Calculated properties

Formula	Symmetry	Case	lab value	Theory	Remark	Result
L12 TiCo3	-	(110) biaxial strain, ε = -1.2%	-	MEAM (force field)	-	strain energy per atom 3.775 meV/atom; average in-plane stress (tensile positive) -4.349 GPa
BeHg2Zn2Se5 (beryllium mercury zinc selenide)	I-4m2, tetragonal	under uniaxial strain of +1.2% in the [100] direction	-	N12-SX	-	calculated band gap Eg 1.35 eV
BaMgPO4F	C2/c, monoclinic	-	-	r²SCAN	-	density ρ 4.289 g/cm3; mean NN distance 1.761 Å; length of lattice vector a 6.893 Å; b lattice parameter 9.270 Å; unit cell dimension c 7.131 Å; cell angle beta (conventional cell) 110.5 degrees
PbTiO3	P21/m	-3% biaxial strain in the (100) plane	unstrained PbTiO3 (P4mm): volume 12.63 Å³/atom (diffraction)	PET-OMAD-S (machine-learned potential)	-	average volume per atom 14.8 Å3/atom
Pb4MgSe2Te3	R3m, rhombohedral	-	-	HISS	-	calculated smallest valence-to-conduction band gap at the same k-point 1.176 eV
Ca2RhCuGa intermetallic	Imm2, orthorhombic	under 1 GPa pressure	-	PET-OMat-S (machine-learned potential)	without LO-TO splitting	highest phonon wavenumber at q = 0 (without LO–TO splitting) 223 cm⁻¹
RbCsAg2Te2 (rubidium cesium silver telluride)	C2/m, monoclinic	-	-	HSE06	-	calculated band gap Eg 1.32 eV
BaCaLa2Au intermetallic	P4/mmm, tetragonal	-	-	HSE06	-	average DOS within approximately ±0.2 eV of the Fermi level 1.026 states/eV per atom
Cr3Si-type Nb3Si	-	ε = +1% along [110], all other strain components zero	-	PBEsol	-	average DOS within approximately ±0.2 eV of the Fermi level 1.333 states/eV per atom; strain energy per atom 1.589 meV/atom; stress along the uniaxial loading direction (positive for tension) 2.948 GPa
Ga3AlPAs3	R3m, rhombohedral	-	-	HSE06	-	average volume per atom 22.3 Å3/atom
W2C	P-31m	-	W2C (hexagonal): band gap 0 eV (a metal, no gap)	r²SCAN	-	calculated band gap Eg 0.00 eV
Ti2Ru3Al	P4/mmm	+3.6% biaxial strain in the (001) plane, other dimensions held	-	AM05	-	calculated band gap Eg 0.00 eV
Ti2MoPd3Ge3 (titanium molybdenum palladium germanide)	Amm2, orthorhombic	-	-	PET-OMAD-S (machine-learned potential)	-	Hill-averaged shear modulus GH 62.53 GPa; Young's modulus (Voigt–Reuss–Hill average) 167.3 GPa; Poisson's ratio (Voigt–Reuss–Hill average) 0.338; longitudinal wave velocity of the polycrystalline aggregate 5.352 km/s; speed of sound (shear waves, polycrystal) 2.650 km/s; elastic Debye temperature θD 358.3 K
Mg3Cd3Se2Te4	P3m1	-1% biaxial strain in the (0001) plane	-	PBEsol	-	min. optical phonon freq. at Γ (imag. as negative) 19.70 cm⁻¹
MgCd2S3 (magnesium cadmium sulfide)	P-3m1, trigonal	-	-	PBEsol	-	calculated band gap Eg 0.83 eV
InAl2P2As	I-4m2	-4.5% biaxial strain in the (110) plane	-	GFN1-xTB (tight binding)	-	strain energy per atom 28.20 meV/atom; average in-plane stress (tensile positive) -4.641 GPa
CsYS2O8	P-3m1, trigonal	-	-	PBEsol	-	static relative permittivity 7.1
Sr2AlBiO6	I4/m	-	-	HLE16	-	effective mass of electrons 0.47 m₀
PdZn intermetallic	C2/m, monoclinic	-	-	r²SCAN	-	min. optical phonon freq. at Γ (imag. as negative) 70.98 cm⁻¹
Rb2NaP (rubidium sodium phosphide)	P6_3/mmc, hexagonal	-	-	r²SCAN	-	average volume per atom 33.9 Å3/atom
SmAs2O4Br	P4/mmm	-	-	PBEsol	-	magnetic moment per atom 0.62 μ_B/atom
HfPd4Au intermetallic	F-43m, cubic	-	-	BLYP	-	average DOS within approximately ±0.2 eV of the Fermi level 0.470 states/eV per atom
CsLiSe (cesium lithium selenide)	P4/nmm, tetragonal	-	-	LDA	-	elastic Debye temperature θD 197.9 K
CaTiPd2	P4/mmm	-	-	HSE12	doubtful	Fermi velocity averaged over the Fermi surface 4.437 10⁵ m/s
Si4C3Ge	Pmm2, orthorhombic	under 6 GPa pressure	-	v2-sregTM	-	average DOS within approximately ±0.2 eV of the Fermi level 0.099 states/eV per atom
EuTi2Ir2	I4/mmm	-	-	LDA (VWN)	-	calculated band gap Eg 0.00 eV
YIn2S3 (yttrium indium sulfide)	P-3m1, trigonal	-	-	HSE06	-	calculated band gap Eg 0.00 eV
C54 titanium disilicide	Fddd, orthorhombic	under uniaxial strain of +2.4% in the [100] direction	-	HSEsol	-	min. optical phonon freq. at Γ (imag. as negative) 183.2 cm⁻¹
Rb4Pd2AsP3	Pm, monoclinic	-	-	r²SCAN	-	maximum zone-centre vibrational frequency of the computational cell 487.2 cm⁻¹; energy relative to the composition-weighted average of Rb2PdP2 and Rb2PdAs2 in their Cmcm forms 2.759 meV/atom
Zr2As2O	C2/m, monoclinic	-	-	r²SCAN	-	ΔEf -1.78 eV per atom
Au2Ag2Al intermetallic	I4/mmm, tetragonal	-	-	PBEsol	-	average DOS within approximately ±0.2 eV of the Fermi level 0.261 states/eV per atom; Hill-averaged shear modulus GH 22.98 GPa; Young's modulus (Voigt–Reuss–Hill average) 65.25 GPa; C11 145.1 GPa; C12 130.9 GPa; C13 132.0 GPa
HgCuSTe	R3m	-	-	MACE-MPA-0 (machine-learned potential)	-	min. optical phonon freq. at Γ (imag. as negative) 20.42 cm⁻¹